First-principles data

r²SCAN+rVV10 run on Mg₃NP [I4/mcm] finished: magnetic moment = 0.00 Bohr magnetons per atom
a learned potential, on a structure that the potential relaxed and DFT didn't run on CoNb₂O₆ [Fddd] finished: volume of the MLFF-optimized structure without DFT optimization = 12.46 Å3/atom, E_f (MLIP energy and geometry, not DFT-relaxed) = -2.504 eV per atom, MLIP energy above competing phases (MLIP-relaxed structure, no DFT relaxation) = 63 meV atom⁻¹; vs observed: CoNb2O6 (Pbcn): volume = 11.32 Å³/atom (diffraction)